Mg2ZrTiO6 (R3), +3% biaxial strain in the (11-20) plane by mTASK → median energy of the optical transitions 8.697 eV
Nb11W (Immm), -0.75% uniaxial strain along [010] by r2SCAN meta-GGA → density of states within about 0.4 eV of the Fermi level 1.268 states/eV per atom, energy relative to the unstrained cell 0.213 meV/atom, uniaxial stress, positive in tension -0.426 GPa
Ge2Hf2Ti (P4/mbm) by DFT (PBEsol) → volume 18 Å³ per atom
GeO6Si2 (C222), -0.8% biaxial strain in the (001) plane by r2SCAN meta-GGA → energy relative to the unstrained cell 0.852 meV/atom, mean in-plane stress, positive in tension -1.011 GPa
FeCo6Sb (P4/mmm) by r2SCAN meta-GGA → magnetic moment 1.5 μB per atom
Co4Mo5Nb (P4/mmm), on the lattice of NbW4Mo5 by GAM → density of states within about 0.2 eV of the Fermi level 1.017 states/eV per atom, spin polarisation near the Fermi level 5.88 %, largest spin moment on one atom 1.960 μB
hexagonal SeZn, -2.25% uniaxial strain along [1-100] by Stillinger-Weber (force field) → volume 23 Å³ per atom; vs experiment: unstrained SeZn (P63mc): volume 22.39 Å³/atom (diffraction)
SnTe2 (I4/mcm) by MACE-MPA-0 (machine-learned potential) → volume 32 Å³ per atom
InPS3Se (P1) by r2SCAN meta-GGA → hole mass (harmonic mean over directions) 0.817 m_e, shear modulus (Hill average) 12.71 GPa, Young's modulus (Hill average) 31.86 GPa, Poisson's ratio (Hill average) 0.253, longitudinal speed of sound in a polycrystal 3.349 km/s
Ba2ScAl3O8 (P3) by HISS → calculated band gap 6.1 eV
Fe2PtAu3Ir2 (Pmmm) by DFT (PBEsol) → volume 15 Å³ per atom
MnB2SiO6 (R-3) by PET-OMat-S (machine-learned potential) → bulk modulus 158 GPa
BaO6 (C2/c) by vdW-DF2 (remark: doubtful: it includes the strain energy of another functional's geometry) → formation energy -0.9 eV per atom
Al4AsBi5Ga2 (P3m1), +2% biaxial strain in the (11-20) plane by r²SCAN0 (remark: doubtful) → calculated smallest direct gap 0.600 eV
CdNi2 (Pnma) by BEEF-vdW → magnetic moment 0.1 μB per atom
Fe3Ni6PdRh2 (Pmm2) by r2SCAN meta-GGA → calculated band gap 0.0 eV
CCrNTi3 (Amm2) by MACE-MPA-0 (machine-learned potential) (remark: without LO-TO splitting) → highest zone-center phonon 563 cm⁻¹
AlMn (P4/mmm) by DFT (PBEsol) (remark: not the ground state) → density of states within about 0.4 eV of the Fermi level 1.402 states/eV per atom, largest spin moment on one atom 1.613 μB; vs experiment: AlMn (τ, P4/mmm): ordered moment 1.94 μB (for Mn)
Ag2CaGa4Y (Amm2), -4.5% uniaxial strain along [100], other dimensions held by OFR2 → density of states within about 0.2 eV of the Fermi level 0.285 states/eV per atom
Co3GeTe4 (I-42m) by r2SCAN meta-GGA → density of states within about 0.2 eV of the Fermi level 0.545 states/eV per atom, spin polarisation near the Fermi level -88.36 %, largest spin moment on one atom 2.152 μB
BHgMg2N3 (I4/mmm) by DFT (PBEsol) → elastic constant C33 148.3 GPa, elastic constant C44 27.39 GPa, Poisson's ratio (Hill average) 0.398
MnCo2Fe9 (P4/mmm) by r2SCAN meta-GGA (remark: doubtful: it relaxed to a cell whose proportions differ from the given one's by over 8%) → magnetic moment 2.7 μB per atom
Fe4CoNi3 (P4/mmm) by PBEsol+DMFT → calculated band gap 0.0 eV
Cs2I6Se (Fm-3m) by optB88-vdW (remark: doubtful) → hole mass (harmonic mean over directions) 0.842 m_e